Computed values

In2S3 [I41/amd] by r2SCAN -> bulk modulus K 57 GPa; vs experiment: bulk modulus 63 GPa (powder, high-pressure X-ray diffraction)
sodium orthotantalate [C2/c, No. 15] by r2SCAN+rVV10 -> volume 11.8 Å³ per atom
Zn2CdS3 [Cc, No. 9] by r2SCAN with the gap of HSE06, with independent particles -> thin-film extinction coefficient (k) at λ = 193 nm 1.08, thin-film refractive index (n) at λ = 193 nm 3.14
cinnabar mercury telluride by r2SCAN+D4 -> E_form -0.16 eV atom⁻¹; vs experiment: HgTe (F-43m): formation enthalpy -33.9 kJ/mol, or -0.176 eV/atom (298 K)
Zn3Ge2Te5 [R3m, No. 160] by r2SCAN+rVV10 -> volume 27.9 Å³ per atom
TiSrTl2S4 [I-42m, No. 121] by r2SCAN+rVV10 -> magnetization M 0.00 μB per atom
ditantalum silicide [I4/mcm, No. 140], spin-orbit: if heavy by the bands' velocities (r2SCAN, with PBEsol's spin-orbit correction) -> Drude plasma energy at the r2SCAN level, with any correction for the spin-orbit interaction 2.93 eV
calcium niobium oxynitride [Pmc21, No. 26] by r2SCAN -> static dielectric constant 54.5
Li3Ti4PdPt3In3Sn [Cm] by HSE06 with spin-orbit coupling -> computed energy gap 1.11 eV
Mg4Ti2O3N3 [P-3m1] by r2SCAN -> E_form -2.35 eV atom⁻¹
Be9Sb2SiTe8 [Pmm2, No. 25] by r2SCAN+rVV10 -> G 42 GPa, Young's modulus E 102 GPa
Ta2TiCoO8 [C2/m, No. 12] by r2SCAN+U -> lowest zone-center optical phonon frequency -30 cm⁻¹
Y2Ag6O2Br7Cl [P4mm] by r2SCAN with the gap of HSE06, with independent particles -> thin-film extinction coefficient (k) at λ = 193 nm 1.12, thin-film refractive index (n) at λ = 193 nm 2.20
SnSe [Ama2] by HSE06 -> magnetization M 0.00 μB per atom
BiCu3La3Sb3 [C2, No. 5] by r2SCAN -> ρ 8.00 g/cm3, energy above the convex hull of competing phases 16 meV per atom, energy of cohesion 4.24 eV atom⁻¹
In2LiGeSb [I212121, No. 24] by r2SCAN+rVV10 -> volume 26.4 Å³ per atom
AlGaSb2 [P-4m2, No. 115], temperature: 300, bands: hse06, carriers: electrons, doping: 19 by r2SCAN's bands fitted to HSE06's (with spin-orbit coupling) -> E_g used (HSE06+SOC) 1.23 eV
La3Ni3Si7 [Amm2], (010) surface, no spin by r2SCAN -> specific surface energy 1.27 J m-2
Pb3Sr2Si3O11 [P-6, No. 174] by r2SCAN -> ρ 5.76 g/cm3, energy above the convex hull of competing phases -6 meV per atom, energy of cohesion 5.64 eV atom⁻¹
rock-salt ZrS [Fm-3m] by r2SCAN -> bulk modulus K 141 GPa
LaGaN2 [Pmmn] by r2SCAN -> volume 13.8 Å³ per atom
CdSiSb2 [P-4m2, No. 115] by r2SCAN+rVV10 -> magnetization M 0.00 μB per atom
PbTe3 [P4/mmm, No. 123], (111) surface by r2SCAN+rVV10 -> specific surface energy 0.33 J m-2
gallium monoxide [Imm2, No. 44], (132) surface by r2SCAN -> specific surface energy 1.18 J m-2
CsGa5Te8 [I-4m2], (301) surface by r2SCAN+rVV10 (remark: may be polar) -> specific surface energy 0.48 J m-2
TaNaSi2O7 [Pc, No. 7] by r2SCAN -> magnetization M 0.00 μB per atom
ReCaB4 [Pbam, No. 55] by r2SCAN -> E_form -0.44 eV atom⁻¹
BiNaTe2 [Fd-3m, No. 227] by r2SCAN+rVV10 -> E_form -0.64 eV atom⁻¹
Ba2HfTe2Se2 [Pbam] by r2SCAN+rVV10 -> energy above the convex hull of competing phases 59 meV per atom
Be13Pd2Li3 [P-6m2, No. 187], spin-orbit: if heavy by r2SCAN -> ρ_ph(300 K) along the best-conducting direction (r2SCAN, SOC-corrected where applicable) 28.84 micro-ohm cm, resistivity along the most resistive direction divided by that along the least resistive (r²SCAN, any spin-orbit correction included) 2.62, r2SCAN Ziman electron-phonon resistivity at 77 K, SOC-corrected where applicable 1.89 micro-ohm cm, temperature coefficient of resistivity (TCR) due to electron-phonon scattering at room temperature 0.493 % per K, electron Drude lifetime τ_D at room temperature from r2SCAN, with spin–orbit correction if any 9.2 fs, Drude plasma energy at the r2SCAN level, with any correction for the spin-orbit interaction 3.83 eV
Cd3Ge2Te3Se2 [R3m, No. 160] by r2SCAN+rVV10 -> magnetization M 0.00 μB per atom
Sc3ZrN3 [I-43m] by r2SCAN, from the Fermi surface -> average plasma frequency ω_p 1.97 eV